Calculated properties

PbGe3S2Te2 in R-3m, #166
functional: r²SCAN
volume per atom: 24.8 Å^3/atom

CoCu2Ti4 in R-3m, #166
functional: SevenNet-0 (machine-learned potential)
volume per atom: 15.0 Å^3/atom

Ta3Nb3Pt2 in Pmm2
functional: HSE06
lowest zone-centre optic mode frequency (negative when imaginary): 50.36 cm⁻¹

BaBi2HfO6 in R3, #146
functional: WC
remark: doubtful: it includes the strain energy of another functional's geometry
E_f: -2.23 eV/atom

MnCr3Ga4 in P4/mmm, #123
functional: PBEsol
volume per atom: 13.1 Å^3/atom

C12H8Br2AgN4 in P-1, #2
functional: rVV10
lowest zone-centre optic mode frequency (negative when imaginary): 43.94 cm⁻¹

In2GeF6 in C2/m
functional: HSE06
lowest photon energy hν with α ≥ 10 μm⁻¹: 3.664 eV
reflectance R at λ = 589 nm: 10.64 %
index of refraction n for 589 nm light: 1.968
absorption index k at 589 nm: 0.000
index of refraction n for 193 nm light: 1.231
absorption index k at 193 nm: 0.770

HgB2C8N8 in P-3m1, at 0.5 GPa
functional: HSE06+D3
unit cell dimension a: 7.775 Å
c: 5.889 Å
ρ_calc: 2.318 g/cm³
mean nearest-neighbor separation: 1.258 Å
minimum distance from C to its nearest neighbors: 1.149 Å
longest C bond length in the first coordination shell: 1.152 Å
observed: HgB2C8N8 (P-3m1) at ambient pressure: a = 7.817, c = 6.017 Å

Sn5CdSe6 in C2/m, #12
functional: MACE-MPA-0 (machine-learned potential)
volume per atom: 27.0 Å^3/atom

Cd3BaO4 in Cmmm, #65
functional: MACE-MPA-0 (machine-learned potential)
volume per atom: 15.5 Å^3/atom

NbMn2Te6 in C2/m, #12, +1.6% biaxial (010) strain at constant perpendicular cell length
functional: HSEsol
computed VBM–CBM gap: 0.00 eV

BiTeSe3 in P21/m, #11, external pressure of 6 GPa
functional: OFR2
average DOS within approximately ±0.2 eV of the Fermi level: 0.183 states/eV per atom